Simulation summary

tetragonal Mg<sub>2</sub>ZrPt<sub>3</sub> (#123), neutral platinum-site vacancy (next to 8 Mg and 4 Pt), supercell size: 24 atoms, reference: pure elements / HSE (remark: doubtful: it includes the strain energy of another functional's geometry) / formation energy: 1.90 eV
Ti<sub>6</sub>Al<sub>2</sub>O, (0001) slab, thickness t ≈ 9 Å (ordered-cell indices), Zr substitution at the outermost Ti sites / GGA-PBEsol / average nearest-neighbor distance ⟨d<sub>NN</sub>⟩: 2.277 angstrom / vertical distance between the top and bottom atoms: 7.429 angstrom / substituent–host NN distance in the slab: 2.227 angstrom
trigonal ordered Ga<sub>0.75</sub>Al<sub>0.25</sub>As (#156), substitutional carbon impurity at the arsenic site (site 1 of 4), 1 out of 16 / r²SCAN / substitution energy E<sub>sub</sub>: 2.91 eV
orthorhombic Zr<sub>2</sub>Zn<sub>3</sub>Al<sub>3</sub> (#47), substitutional scandium impurity at the zirconium site, 1 out of 8 / r²SCAN+SOC (remark: doubtful: it includes the strain energy of another functional's geometry) / substitution energy E<sub>sub</sub>: 0.23 eV
FeCuO (P4/nmm) / rVV10 (remark: not the ground state) / DOS within ~0.2 eV of E<sub>F</sub>: 0.741 states/eV per atom / spin polarisation in the vicinity of the Fermi level: -53.74 % / Hill shear modulus: 29.43 GPa / E<sub>Hill</sub>: 80.21 GPa / stiffness matrix element C11: 158.7 GPa / stiffness matrix element C12: 66.20 GPa
(001) tetragonal YRu<sub>4</sub>P<sub>2</sub> surface (#136), 5.6-Å-thick slab / HSE12s / E<sub>vac</sub> − E<sub>F</sub>: 4.42 eV
orthorhombic La<sub>2</sub>PbO<sub>5</sub> (#55) / r²SCAN / formation energy from the elements: -2.71 eV per atom
MoO2Cl2, F substituting for O (site 2 of 2) in a sheet, 1 in 8 / GGA-PBEsol / electron affinity (EA): 6.17 eV
monoclinic Zr<sub>4</sub>NiS<sub>8</sub> (#12) / GGA-PBEsol / V/N: 19.2 Å^3/atom
cubic TiPdCuIn (#216), neutral antisite indium on the copper sublattice, 32-atom simulation cell / r²SCAN / DOS within ~0.4 eV of E<sub>F</sub>: 0.420 states/eV per atom
AgBiOSe (P4/nmm) / HSE / calculated largest E<sub>g</sub> near the Fermi energy: 1.135 eV / calculated HOMO-LUMO gap: 1.135 eV [observed: band gap = 0.95 eV (powder, diffuse reflectance)]
trigonal MoSSe (#156), substitutional iodine impurity at the selenium site (site 3 of 3), 1 out of 12 / HSE06+D3(BJ) / calculated largest E<sub>g</sub> near the Fermi energy: 0.740 eV / calculated HOMO-LUMO gap: 0.000 eV [observed: MoSSe (Janus 1H monolayer, P3m1): optical gap = 1.75 eV (monolayer, 77 K, photoluminescence)]